Computed values

GGA-PBE run on tetragonal MnFePtNi9 [#99], biaxially strained by -0.8% in the (110) plane finished: net spin moment = 1.0 μ_B/atom
GGA-PBE run on B2 TiCo [#221] finished: net spin moment = 0.4 μ_B/atom
revPBE run on hexagonal CoCuIn2 [#187], at 9 GPa finished: net spin moment = 0.2 μ_B/atom
PW91 run on tetragonal Ca2RuNbO6 [#123], at the lattice parameters of Sr2RuNbO6 finished: net spin moment = 0.1 μ_B/atom
rSCAN run on VSn3S8, sheet, +3% biaxial strain in its plane (remark: doubtful: the cells may be in different spin or electronic states, so their differences needn't come from the stated change) finished: net spin moment = 0.1 μ_B/atom
GGA-PBEsol run on tetragonal Fe3PtNi [#99], +0.8% [001] uniaxial strain (remark: doubtful) finished: net spin moment = 1.8 μ_B/atom
WC run on tetragonal K2CoPtF6 [#123] (remark: doubtful: a missing or small moment may come from starting with too little spin, or none) finished: net spin moment = 0.2 μ_B/atom
PBE+U run on trigonal Tl6MnGe2F18 [#164] finished: net spin moment = 0.1 μ_B/atom
GGA-PBE run on FeN [Fm-3m] (remark: not the ground state; doubtful) finished: net spin moment = 1.1 μ_B/atom
GGA-PBEsol run on monoclinic FeCo3Ni [#8], biaxially strained by -0.75% in the (001) plane finished: net spin moment = 1.6 μ_B/atom
r2SCAN meta-GGA run on hexagonal Co4GeTi [#187] finished: net spin moment = 0.6 μ_B/atom
GGA-PBE run on tetragonal YV8Ni4 [#139] finished: net spin moment = 0.0 μ_B/atom
r2SCAN meta-GGA run on tetragonal lithium cadmium vanadate [#95] finished: net spin moment = 0.0 μ_B/atom
GGA-PBE run on CrCoSeTe, 2D form (remark: doubtful) finished: net spin moment = 0.3 μ_B/atom
GGA-PBE run on hexagonal CaNiGa9 [#194] finished: net spin moment = 0.0 μ_B/atom
LDA+U run on CrAsS4, sheet, +0.75% biaxial strain in its plane (remark: not the ground state) finished: net spin moment = 0.5 μ_B/atom
revPBE run on cubic LaScFe4 [#216] finished: net spin moment = 1.2 μ_B/atom
r²SCAN+rVV10 run on ReSSe [P3m1], on the lattice of WSSe finished: net spin moment = 0.2 μ_B/atom
GGA-PBE run on orthorhombic Pb2AsVO6 [#25], at the lattice parameters of Pb2AsTaO6 finished: net spin moment = 0.0 μ_B/atom
BLYP run on gamma-iron (remark: not the ground state; doubtful: the cell isn't fully relaxed) finished: net spin moment = 2.5 μ_B/atom; vs lab value: Fe (fcc, Fm-3m): saturation moment per atom 2.5 μB (film, metastable fcc, epitaxial, high-spin, lattice constant 3.65 A)
DFT-LDA run on BaSrRu2O6 [Fm-3m], -1.5% biaxial strain in the (111) plane finished: net spin moment = 0.2 μ_B/atom
r2SCAN meta-GGA run on NaCrSe2 [R-3m] finished: net spin moment = 0.8 μ_B/atom; vs lab value: saturation moment per atom 0.75 μB (single crystal, in a saturating field, 2 K, SQUID magnetometry)
BLYP run on orthorhombic CrPbO4 [#65] finished: net spin moment = 0.3 μ_B/atom
GGA-PBEsol run on NaVO2 [C2/m], +1% biaxial strain in the (001) plane finished: net spin moment = 0.0 μ_B/atom